Calculated properties

[MS1] GaMnMg₂N₄ (010) surface (space group Pmn2₁), 11.4 Å thick: E_vac − E_CBM = 2.79 eV
[SevenNet-l3i5+D3(BJ) (machine-learned potential)] ReCsF₆ (11-20) surface (space group R-3), 4.0 Å thick: surface energy γ = 0.20 J m⁻²
[HSEsol] CaZn3Al (space group I4mm): mean density of states in a window of roughly ±0.4 eV centred on EF = 0.353 states/eV per atom
[BLYP] BeHg5Te6 (space group Cm), (010) surface, 20.2 Å film (remark: doubtful: it includes the strain energy of another functional's geometry): surface energy γ = 0.00 J m⁻²
[HSE06+D3(BJ)] ScSCl (space group Pmmn), Sn substituting for Sc, 1 in 8 (remark: doubtful: it includes the strain energy of another functional's geometry): energy of substitution = 5.35 eV
[PET-OMat-S (machine-learned potential)] Cu3AgZn2Zr2Se8 (space group C2): formation energy per atom = -0.63 eV atom⁻¹
[PBEsol] MgC2O4 (space group P21/c), Ca substituting for Mg, 1 in 4: calculated max. energy gap near EF = 3.308 eV, calculated E_gap (HOMO-LUMO) = 3.308 eV
[HSE03+SOC] Pt₂YMg, slab model of the (110) surface, ≈7 Å thick, Mg → Al substitution at the outermost Mg sites (remark: doubtful): workfunction = 3.70 eV
[AM05] Zn₂K₂Rb₂SiGe (space group Amm2): formation energy per atom = -0.01 eV atom⁻¹
[LDA] AlGa₂B₂As₅ (space group R3m), neutral As vacancy (VAs) (next to 4 B), cell size N_atoms = 30 (remark: doubtful): net spin magnetisation per cell = 0.000 Bohr magnetons, largest on-site spin moment = 0.000 Bohr magnetons
[r2SCAN] Ba3Ru2O8 (space group R-3m) (remark: doubtful: the average over energy may be far from the value at the Fermi level itself, and can even change the other way): mean density of states in a window of roughly ±0.4 eV centred on EF = 0.411 states/eV per atom
[mBEEF] Ba8Sb3AsH4 (space group I4mm): orientationally averaged effective hole mass (harmonic average) = 0.439 m_e
[r2SCAN] BiSn₃Cu₂Au₂ (11-20) surface (space group P3m1), 4.3 Å thick: calculated Eg = 0.00 eV
[TASK] SnMnSe₄ (space group P2/m), isolated sheet, thickness 1 layer: largest on-site spin moment = 3.726 Bohr magnetons
[PET-OMat-S (machine-learned potential)] Co₄Rh (space group R-3m): elastic stiffness constant C44 = 86.95 GPa, polycrystalline Poisson's ratio ν (Hill average) = 0.255, vL (polycrystal) = 5.709 km/s, speed of sound (shear waves, polycrystal) = 3.272 km/s, Debye temperature from elastic constants = 476.5 K
[HISS] delafossite AlCuO₂ (space group R-3m), Ti atom occupying an Al lattice site (TiAl), substituted fraction x = 1/16 (remark: doubtful): calculated max. energy gap near EF = 3.698 eV
[r2SCAN] PdTi₂ZrO (space group I4/mcm), neutral antisite Zr on the Ti sublattice (ZrTi), cell size N_atoms = 30: average outward displacement of the defect's nearest neighbors = 0.080 Å, maximum atomic displacement in the host lattice = 0.083 Å
[rVV10] Sn₃Ti₂SSe₉ (space group Cm): mean density of states in a window of roughly ±0.4 eV centred on EF = 0.405 states/eV per atom
[rVV10] ReW₃S₄Se₄ (space group Pmm2): mean density of states in a window of roughly ±0.4 eV centred on EF = 0.248 states/eV per atom, spin polarization near the Fermi level = 5.03 %, largest on-site spin moment = 0.197 Bohr magnetons
[HISS] Ga₄Au₃IrLa₂ (space group P-4m2), neutral Au vacancy (VAu) (5-fold site), cell size N_atoms = 30: mean density of states in a window of roughly ±0.4 eV centred on EF = 0.462 states/eV per atom
[r²SCAN+rVV10] Fe₃V₂Ta (110) surface (space group P4/mmm), 9.9 Å thick: mean density of states in a window of roughly ±0.2 eV centred on EF = 0.679 states/eV per atom
[r²SCAN+D3(BJ)-ATM] SnZrBr6 (space group R-3): atomic volume = 31.9 A^3/atom
[HSE06] InNbO4 (space group C2/m), (110) surface, 11.1 Å film: E_vac − E_CBM = 3.04 eV
[HISS] BiMgRb (100) surface (space group P4/nmm), 12.4 Å thick: VBM depth below vacuum = 3.74 eV
[TASK] Sc₅Sb₄Te (001) surface (space group I4/m), 11.6 Å thick: workfunction = 3.39 eV
[TASK] MgSbSe₂Br (100) surface (space group C2/m), 13.0 Å thick: calculated min. direct gap = 1.766 eV
[r2SCAN] ScHf3Zn8 (space group P3m1): mean density of states in a window of roughly ±0.4 eV centred on EF = 0.802 states/eV per atom
[r2SCAN] Pd₃Cs₂S₄ (space group Fmmm): lattice parameter along the a axis = 6.328 Å, unit-cell parameter b = 10.71 Å, c-axis lattice parameter = 14.35 Å, D_calc = 4.871 g/cm^3, average nearest-neighbour interatomic distance = 2.644 Å, shortest nearest-neighbor distance = 2.356 Å; vs observed: a = 6.275 Å (diffraction, on the paper's own axes); Pd3Cs2S4 (C2/m): density = 4.93 g/cm³ (pycnometry)
[HISS] RhIr₂ (0001) surface (space group P-3m1), 13.2 Å thick: mean density of states in a window of roughly ±0.2 eV centred on EF = 0.682 states/eV per atom
[PBEsol] Pt₃Ti₂ZrSi₃ (space group P3m1), As atom occupying a Si lattice site (AsSi) (site 1 of 3), substituted fraction x = 1/12: energy of substitution = 1.04 eV
[LDA] NiAgCu2In2 (space group P3m1), Pd substituting for Ag, 1 in 6: mean density of states in a window of roughly ±0.4 eV centred on EF = 0.361 states/eV per atom
[PBEsol+D3(BJ)] SnSrTeO₆ (space group P312), In atom occupying a Sn lattice site (InSn), substituted fraction x = 1/6: net spin magnetisation per cell = 1 Bohr magnetons, largest on-site spin moment = 0.088 Bohr magnetons